formula, space group, system, method, remark, result, observed
Al3 Co1 Rh2(101), P4/mmm, 11.1 Å thick film, HISS, doubtful, workfunction 3.9 eV, -
Mn1 Nb2 Ta2, I4/mmm, -, DFT-r2SCAN, -, density of states within about 0.2 eV of the Fermi energy 0.784 states/eV per atom, -
Ir1 Sn1, P3̄m1, "Na on the Sn site, on 1 of 18 sublattice sites", DFT-PBEsol, -, density of states within about 0.4 eV of the Fermi energy 0.467 states/eV per atom, -
Nb1 Pt5 V4(101), P4/mmm, 10.7 Å thick film, DFT-r2SCAN, -, workfunction 4.5 eV, -
Mo2 Nb3 W2(101̄1), R3̄m, 11.5 Å thick film, optPBE-vdW, -, density of states within about 0.2 eV of the Fermi energy 0.875 states/eV per atom, -
Li4 O6 Ti1 Zr1, C2, -, DFT-PBEsol, -, transverse sound velocity vt of the polycrystalline aggregate 4.449 km s⁻¹; elastic Debye temperature θD 699.7 K, -
Cd1 Ge1 K2 O4, I4̄, -, SevenNet-0 (machine-learned potential), doubtful: it relaxed to a cell whose proportions differ from the given one's by over 8%, lowest zone-center optical phonon frequency (negative if imaginary) 65.57 1/cm, -
Cu1 Rh5 Y6(010), Cmmm, 21.5 Å thick film, DFT-PBEsol, -, density of states within about 0.2 eV of the Fermi energy 0.547 states/eV per atom, -
Cd1 Mg3 O8 Zn4, P3m1, "neutral antisite Zn on the Mg sublattice (site 2 of 3), 48-atom simulation cell, with respect to the elemental phases", DFT-r2SCAN, -, energy of formation 2.4 eV, -
Ga1 Ir4 Sc5, P4/mmm, -, PET-OMAD-S (machine-learned potential), doubtful: the cell is unstable against strain in DFT, elastic stiffness constant C44 85.75 GPa; VRH Poisson's ratio 0.344, -
Ca2 Mg1 O3(001), Immm, 9.8 Å thick film, DFT-PBEsol, -, VBM depth below vacuum 3.4 eV, -
Mo4 S2 Se3 Te3, Pm, -, r²SCAN+rVV10+SOC, -, cell volume per atom 22 Å³ per atom, -
Cu1 Sb5 Ti10, C2, "W on the Ti site (6-fold site), on 1 of 20 sublattice sites", DFT-PBEsol, -, density of states within about 0.4 eV of the Fermi energy 0.927 states/eV per atom, -
CdZn3Se2Te2, Amm2, "Al substituting for Zn (site 1 of 2), 16.7% Al", DFT-r2SCAN, -, cell length a 4.264 Å; cell parameter along the b axis 8.636 Å; unit-cell parameter c 12.04 Å; mean dopant–neighbour distance over the 4 closest atoms 2.592 Å; relative variation of the volume per atom 2.268 %, -
F3 In1 Mn1(100), Ama2, 8.1 Å thick film, HISS, not the ground state, calculated band gap 3.6 eV, -
AuAlS2, P2/c, "neutral S vacancy, 32-atom cell, from the pure elements", DFT-PBEsol, -, energy of formation 1.7 eV, -
Au5 Bi1 S4, P1̄, "As on the S site (2-fold site), on 1 of 12 sublattice sites", DFT-HSE06, doubtful: it includes the strain energy of another functional's geometry, substitutional energy 0.9 eV, -
Mo4 S8 Se2 W1, Cm, "Fe on the Mo site (site 3 of 4), on 1 of 12 sublattice sites", r²SCAN+D3(BJ), -, cell length a 5.530 Å; cell parameter along the b axis 3.192 Å; unit-cell parameter c 31.16 Å; mean dopant–neighbour distance over the 6 closest atoms 2.380 Å; relative variation of the volume per atom -0.322 %, -
Ba4 Ca1 Zn1(110), P4/mmm, 8.7 Å thick film, DFT-HSE06, doubtful: it includes the strain energy of another functional's geometry, surface energy γ 0.3 J m⁻², -
In1 K2 Na1 P2, C2/c, -, DFT (LDA), -, calculated largest Eg near the Fermi energy 0.969 eV; calculated HOMO-LUMO gap 0.969 eV, -
Co2 Si2 Zr1, I4/mmm, "Mg on the Co site, on 1 of 10 sublattice sites", BLYP, -, density of states within about 0.4 eV of the Fermi energy 0.586 states/eV per atom, -
Ag2 Au1 F6 Ga1, C2/m, -, DFT-HSE06, -, electron band mass 0.87 m_e, -
SnGePt2O8, Immm, -, DFT-r2SCAN, -, cell volume per atom 11 Å³ per atom, -
Ba3SiO5, P-43m, "neutral He interstitial, 36-atom cell", DFT-r2SCAN, "doubtful: the cells may differ in a second way, such as a distortion that only some of them made, so their differences needn't come from the stated change", maximum host-atom displacement 1.557 Å, -
Mg1 Rh2 Zn2, -, "(100) film, ≈14-Å-thick layer with the outermost Zn substituted by Al, indices in the ordered crystal's lattice basis", DFT-HSE06, -, workfunction 4.2 eV, -
Al3 Co1 Ni1 Rh1(112̄0), P3m1, 4.1 Å thick film, DFT-r2SCAN, -, density of states within about 0.2 eV of the Fermi energy 0.514 states/eV per atom; spin polarization near the Fermi level 8.22 %; largest single-site spin moment (m_max) 1.515 μB, -
Cu2HgSiSTe3, Cm, "In substituting for Hg, 1 in 4", DFT-r2SCAN, -, cell length a 8.597 Å; cell parameter along the b axis 8.529 Å; unit-cell parameter c 7.018 Å; mean dopant–neighbour distance over the 4 closest atoms 2.866 Å; relative variation of the volume per atom 0.786 %, -
KMgCl3, P4/mbm, "neutral Cl vacancy (2-fold site), 40-atom cell, from the pure elements", r²SCAN+rVV10, -, energy of formation 5.0 eV, -
Na2 O13 Ti6, C2/m, "Pb on the Na site, on 1 of 4 sublattice sites", DFT (LDA), doubtful, total magnetic moment per cell 0.307 μB; largest single-site spin moment (m_max) 0.060 μB, -
C1 Ga2 Mo2, P6₃/mmc, -, DFT-r2SCAN, -, cell length a 3.043 Å; unit-cell parameter c 17.99 Å, "a = 3.033, c = 18.081 Å"
Ir1 La1 Pt1 Si2(100), P4/nmm, 4.2 Å thick film, DFT-HSE06, doubtful: it includes the strain energy of another functional's geometry, surface energy γ 1.7 J m⁻², -
B1 Mg2 Ni3, R3̄m, "neutral interstitial B, supercell size: 24 atoms", r²SCAN+rVV10, -, density of states within about 0.4 eV of the Fermi energy 0.386 states/eV per atom, -